Calculated properties

Rh1 Sn2 (#140), +1% isotropic strain within the (110) plane; MS-B86bl; cell volume per atom 19.8 Å^3/atom [measured: unstrained Rh1 Sn2 (I4/mcm): volume = 19.37 Å³/atom (diffraction)]
Cs2 I4 Se1 (#139), -1.5% isotropic strain within the (001) plane; r²SCAN; cell volume per atom 51.9 Å^3/atom
InGaAlN3 (P63mc); r²SCAN; cell volume per atom 12.4 Å^3/atom
Ni6 Ta1 Zn1 (#187); PET-OMat-S (machine-learned potential); cell volume per atom 11.8 Å^3/atom
Pb4S2SeTe (I-4m2); PET-OMAD-S (machine-learned potential); cell volume per atom 28.5 Å^3/atom
Al1 Mo1 Ti4 (#123); r²SCAN+rVV10; cell volume per atom 16.3 Å^3/atom
Ge1 Li2 Mg1 S3 Se1 (#1); r²SCAN; cell volume per atom 21.7 Å^3/atom
At2 Br2 Cs2 Pb1 (#139), at p = 1.5 GPa; LDA; cell volume per atom 41.6 Å^3/atom
Ba2HfO4 (I4/mmm); PET-MAD-S 1.6 (machine-learned potential); cell volume per atom 16.7 Å^3/atom
Ba2 Br1 In1 O3 (#129), -2% isotropic strain within the (001) plane; PET-OMat-S (machine-learned potential); cell volume per atom 21.2 Å^3/atom
Mo1 W7 (#123); GFN1-xTB (tight binding); cell volume per atom 17.2 Å^3/atom
Ni5 Ta1 (#189), uniaxial strain ε = -4.5% along [0001]; EAM (force field); cell volume per atom 11.4 Å^3/atom
Al3 B1 P4 (#160); HISS; cell volume per atom 18.1 Å^3/atom
Ag1 Pd1 Sc2 (#225); WC; cell volume per atom 18.4 Å^3/atom
P4 Si3 (#227); GGA-PBEsol; cell volume per atom 16.9 Å^3/atom
KNa2P (Pmmn); LDA; cell volume per atom 26.2 Å^3/atom